DFT results

VWAl in Cmcm by PET-OMat-S (machine-learned potential) => average volume per atom 14.8 Å³/atom
3C-SiC by PBEsol+D3 => average volume per atom 10.4 Å³/atom [experiment: volume = 10.35 Å³/atom (diffraction)]
Ir2InSn in P4/mmm by GGA-PBEsol => average volume per atom 16.7 Å³/atom
CsRbZn2Bi2 in P4mm by GGA-PBEsol => DOS near E_F (about ±0.2 eV) 0.135 states/eV per atom, G_H 9.87 GPa, polycrystalline Young's modulus (Hill) 24.75 GPa, C11 38.45 GPa, C12 9.97 GPa, C13 10.50 GPa
LuDyO4 in Cm by GGA-PBEsol => D_calc 9.013 g/cc, nearest-neighbor distance averaged over all atoms 1.965 Å, a-axis lattice constant 6.752 Å, cell length b 3.630 Å, lattice constant c 6.067 Å, ∠(a, c) of the conventional cell 95.81 deg
HgTe in F-43m by TPSSh => calculated energy band gap 0.00 eV [experiment: band gap = 0.0 eV (zincblende, 298 K, zero-gap, direct)]
Y2Pt3RhAl2 in P3m1 by PET-OMat-S (machine-learned potential) => average volume per atom 18.8 Å³/atom
Y2Rh in Fm-3m by r²SCAN (remark: doubtful: this method may have relaxed the cell to another structure than the given one) => heat of formation -0.61 eV/atom
BaSnTe2 in R-3m by HLE17 => calculated lowest direct bandgap 1.916 eV
Al6WO12 in R-3 by HISS => calculated lowest direct bandgap 5.669 eV
Rb2PdAsP in P21/m, -2.4% biaxial strain in the (001) plane by HSE06 => calculated lowest direct bandgap 1.716 eV
Hf5Co3 in P4/mmm by SCAN => DOS near E_F (about ±0.2 eV) 0.750 states/eV per atom, spin polarisation in the vicinity of the Fermi level -0.75 %, largest local spin magnetic moment μ_spin 1.545 μB
Pt6SiGe3 in C2/m, -0.8% uniaxial strain along [100] by LDA => DOS near E_F (about ±0.2 eV) 0.382 states/eV per atom
ScZrRuPt in F-43m, +2% biaxial strain in the (001) plane, other dimensions held by PET-OMat-S (machine-learned potential) (remark: without LO-TO splitting) => highest phonon wavenumber at q = 0 (without LO–TO splitting) 227 1/cm
Ca4Po3Te in Pm-3m, +3.6% biaxial strain in the (001) plane by AK13 => calculated lowest direct bandgap 2.797 eV
Na2Ca2AsP in P-4m2 by r2SCANh (remark: doubtful: it includes the strain energy of another functional's geometry) => NaCaP–NaCaAs mixing energy (F-43m endmembers as reference) 1.920 meV/atom
SrCa3Ru4P4 in I4mm by PBEsol+DMFT => maximum PM-phase persistent d-shell moment 0.057 μB, largest instantaneous d-electron local moment 1.413 μB, quasiparticle mass renormalization 1.047
Cs2TlPO4 in Imm2 by MACE-MPA-0 (machine-learned potential) (remark: without LO-TO splitting) => highest phonon wavenumber at q = 0 (without LO–TO splitting) 946 1/cm
Li2BaTe2 in I4/mmm by r²SCAN => average volume per atom 28.7 Å³/atom
CaNiAg4 in P-6m2 by HSE06 => DOS near E_F (about ±0.2 eV) 0.270 states/eV per atom
Ga2BP3 in P3m1, -1.2% uniaxial strain along [0001] by evGW0@r2SCAN => calculated energy band gap 1.76 eV
BaTaBiO6 in P312 by AM05 => CBM effective mass 0.48 m0
CaCdO2 in R-3m by r²SCAN => C13 86.34 GPa, C33 203.6 GPa, C44 54.42 GPa, Poisson's ratio from the Hill-averaged bulk and shear moduli 0.301, longitudinal acoustic velocity (polycrystalline average) 6.091 km/s, transverse wave speed c_T in a polycrystalline solid 3.249 km/s
Zr2Fe2Al in Immm, +3% uniaxial strain along [100] by SevenNet-l3i5 (machine-learned potential) (remark: without LO-TO splitting) => highest phonon wavenumber at q = 0 (without LO–TO splitting) 297 1/cm
Sc2SnSe4 in C2/m by r²SCAN => average distance from Se to its 4 nearest neighbors 2.795 Å
Ta2Ti3CN4 in P-6m2 by GGA-PBEsol => average volume per atom 10.1 Å³/atom
MgLa2HfO6 in R-3 by GGA-PBEsol (remark: without LO-TO splitting) => highest phonon wavenumber at q = 0 (without LO–TO splitting) 715 1/cm
MgZnO2 in P-4m2, -3% biaxial strain in the (001) plane by LDA => calculated lowest direct bandgap 1.847 eV [experiment: MgZnO2 (alloy, P63mc): band gap = 4.5 eV (film)]
LuIn2GaO6 in P-6m2 by HSE06 => calculated energy band gap 3.18 eV
Ti2CuAl9 in P-3m1 by HSE06 => average volume per atom 15.5 Å³/atom
V2WGe2Si4 in C222 by BLYP => DOS near E_F (about ±0.2 eV) 0.427 states/eV per atom
γ′-TiCo3, -0.75% biaxial strain in the (001) plane by WC => DOS near E_F (about ±0.2 eV) 1.125 states/eV per atom, average v_F 2.395 10⁵ m/s, spin polarisation in the vicinity of the Fermi level -76.38 %, largest local spin magnetic moment μ_spin 1.139 μB